{"compound": "orthorhombic tridymite (SiO2)", "space_group": "C222_1, orthorhombic", "system": "(010) in-plane biaxial strain of +2.4%", "method": "MACE-MPA-0 (machine-learned potential)", "cell volume per atom [Å3/atom]": 16, "experiment": "unstrained SiO2 (C2221): volume = 15.08 Å³/atom (diffraction)"}
{"compound": "As1 B1 Ba1 Ir2", "space_group": "I4mm, tetragonal", "method": "DFT (LDA)", "cell volume per atom [Å3/atom]": 18}
{"compound": "Co3 Fe1 Zn4", "space_group": "P4/mmm, tetragonal", "system": "(001) in-plane biaxial strain of +3%", "method": "SevenNet-0 (machine-learned potential)", "cell volume per atom [Å3/atom]": 12}
{"compound": "CrB-type ScSi", "system": "2 GPa", "method": "MS1", "cell volume per atom [Å3/atom]": 18}
{"compound": "Ag2 Au9 Cu1", "space_group": "Cmmm, orthorhombic", "system": "16 GPa", "method": "EAM (force field)", "cell volume per atom [Å3/atom]": 15}
{"compound": "Br3 I1", "space_group": "P-1, triclinic", "system": "2 GPa", "method": "MACE-MPA-0+D3(BJ) (machine-learned potential)", "cell volume per atom [Å3/atom]": 32}
{"compound": "calcite-type FeBO3", "space_group": "R-3c", "system": "-1% uniaxial strain along [0001]", "method": "DFT-r2SCAN", "cell volume per atom [Å3/atom]": 9, "experiment": "unstrained FeBO3 (R-3c): volume = 8.95 Å³/atom (diffraction)"}
{"compound": "Ca2 Ga3 Pd1 Pt2 Y1", "space_group": "Amm2, orthorhombic", "system": "3 GPa", "method": "rVV10", "cell volume per atom [Å3/atom]": 20}
{"compound": "AuCu8", "space_group": "I4/mmm", "method": "DFT-r2SCAN", "cell volume per atom [Å3/atom]": 12}
{"compound": "C2 Nb1 V2", "space_group": "R-3m, rhombohedral", "method": "DFT-r2SCAN", "cell volume per atom [Å3/atom]": 11}
{"compound": "Hg2SnSiP4", "space_group": "Fmm2", "method": "DFT-r2SCAN", "cell volume per atom [Å3/atom]": 23}
{"compound": "Cu1 In5 Pd4", "space_group": "P3m1, trigonal", "system": "(0001) in-plane biaxial strain of -1%", "method": "DFT-r2SCAN", "cell volume per atom [Å3/atom]": 19}